Computed values

HISS predicts that TaNi6Sn [P4/mmm] (+2% biaxial strain in the (110) plane) has a computed bandgap of 0.00 eV.

HSE06 gives KRbMgZn2Se4 [No. 8] a computed bandgap of 2.91 eV.

HSE06 predicts that ZnAsTe [No. 31] (using the CoAsTe cell parameters) has a computed bandgap of 0.00 eV.

r2SCAN50 predicts that MgGeN2 (magnesium germanium nitride) [No. 166] has a computed bandgap of 6.84 eV. In experiments on MgGeN2 (Pna21), the band gap is 4.28 eV (film, optical transmittance).

r2SCAN gives In2GaAlP3Sb [Cm] (-2% biaxial strain in the (001) plane) a computed bandgap of 0.54 eV.

r2SCAN+SOC gives Zr2MgIn [I4/mmm] a computed bandgap of 0.00 eV.

rSCAN predicts that Ta4VC2N3 [No. 156] has a computed bandgap of 0.00 eV.

HSEsol predicts that Fe6AlGaSi4 [I4/mmm] has a computed bandgap of 0.00 eV.

HSE06 predicts that silver mercury bismuth arsenide (AgHgBi2As2) [No. 6] has a computed bandgap of 0.00 eV.

revPBE0 predicts that P (elemental phosphorus) [No. 38] has a computed bandgap of 2.27 eV. When P (black phosphorus, orthorhombic, Cmce) is measured, the band gap is 0.34 eV (direct, bulk, approximate).

PBEsol gives VO (vanadium(II) oxide) [No. 129] a computed bandgap of 0.00 eV.

evGW@r2SCAN predicts that Ga2Al2P3Sb [No. 160] (shear strain of +4.5% between the [0001] and [1-100] directions) has a computed bandgap of 1.25 eV.